Crystal	Symmetry	System	Method	Remark	Result	expt.
Zr2Ag	I4/mmm	-	DFT-HSE06	-	lattice parameter a 3.265 Å; lattice parameter c 12.049 Å	a = 3.253 Å (C11b)
geikielite (MgTiO3)	R-3	-	SCAN	-	isotropic modulus of rigidity 97.3 GPa; polycrystalline Young's modulus E 248 GPa; polycrystalline Poisson's ratio ν 0.274; C11 351 GPa; C12 148 GPa; C13 94.8 GPa	-
half-Heusler HfCoSb	-	-	BEEF-vdW	-	C33 266 GPa; C44 71.7 GPa; C66 71.7 GPa	-
rocksalt common salt	Fm-3m	-	optB86b-vdW	-	isotropic modulus of rigidity 16.5 GPa; polycrystalline Young's modulus E 41.1 GPa; polycrystalline Poisson's ratio ν 0.243; C11 59.1 GPa; C12 10.5 GPa; C13 10.5 GPa	shear modulus 14.9 GPa, Young's modulus 40 GPa (polycrystal, hot forged), Poisson's ratio 0.256 (rock salt, 300 K, Hill average from single-crystal constants, ultrasonic pulse), C11 48.7 GPa (halite, single crystal), C12 12.6 GPa (single crystal, 300 K, adiabatic, ultrasonic)
Na3MoO4Cl	P4/nmm	-	DFT-r2SCAN	-	cohesion energy 4.60 eV atom⁻¹	-
PbFeO(BO3)	Pnma	-	revPBE	in its own antiferromagnetic order	net magnetization 0.00 Bohr magnetons per atom	-
rock-salt LaS	Fm-3m	-	r2SCAN0	-	C33 206 GPa; C44 25.3 GPa; C66 25.3 GPa	-
perovskite YTiO3	Pnma	-	HSEsol	-	site-resolved spin magnetic moment of Ti 0.65 μB	ordered moment 0.77 μB (powder, for Ti, low temperature, neutron diffraction)
La5Si3	I4/mcm	-	DFT-PBE	-	atomic volume 27.9 Å^3/atom	volume 28.05 Å³/atom (diffraction)
brucite MDH	-	-	DFT (LDA)	-	low-frequency dielectric constant 9.8	static permittivity 8.9 (brucite)
tetragonal bismuthyl bromide	-	cell and ions relaxed in r2SCAN+rVV10	G₀W₀@r2SCAN	-	calculated direct band gap 3.93 eV	smallest direct gap 3.0 eV (293 K, optical absorption)
wurtzite aluminium nitride	P63mc	-	r2SCANh	the highest polar mode's	TO phonon frequency at Γ 684 cm-1	zone-centre TO phonon 670.8 cm⁻¹ (wurtzite, E1, Raman spectroscopy)
Th3Si2	P4/mbm	-	rev-vdW-DF2	-	net magnetization 0.00 Bohr magnetons per atom	-
strontium gallate	P21/c	cell and ions relaxed in r2SCAN+rVV10	DFT-r2SCAN	-	ε_∞ 3.19	-
δ-aluminum oxide hydroxide	Pmn21	-	BLYP, Reuss's bound, as under hydrostatic pressure	-	bulk modulus B_0 104 GPa	bulk modulus 162.9 GPa (single crystal, Brillouin scattering)
matlockite-type lead bromide fluoride	-	-	rVV10	-	isotropic modulus of rigidity 17.6 GPa; polycrystalline Young's modulus E 47.1 GPa; polycrystalline Poisson's ratio ν 0.336; C11 77.7 GPa; C12 42.1 GPa; C13 39.8 GPa	-
C15 NdPt2	-	-	MS2	-	lattice parameter a 7.678 Å	a = 7.694 Å (C15 Cu2Mg type)
antifluorite sodium monoxide	-	-	HSEsol	-	atomic volume 13.6 Å^3/atom	volume 14.25 Å³/atom (diffraction)
L12 trinickel silicide	-	-	BLYP	-	lattice parameter a 3.563 Å	a = 3.5 Å (L1_2)
vanadium aluminium carbide MAX phase	P63/mmc	-	optB88-vdW	without LO-TO splitting	highest Γ-point phonon frequency 689 cm-1	-
β-gallium monosulfide	P63/mmc	-	DFT-r2SCAN	-	cohesion energy 3.67 eV atom⁻¹	-
monoclinic hafnium dioxide	-	at the r²SCAN equilibrium geometry	B3LYP	-	calculated bandgap energy 6.00 eV	band gap 5.8 eV (monoclinic)
PrLuSe3	Cmcm	-	rVV10	-	atomic volume 27.1 Å^3/atom	volume 25.67 Å³/atom (193 K, diffraction)
demicheleite-(I) (bismuth thioiodide)	-	cell and ions relaxed in r2SCAN+rVV10	QSGW	-	calculated direct band gap 3.01 eV	smallest direct gap 1.63 eV (room-temperature photoluminescence peak)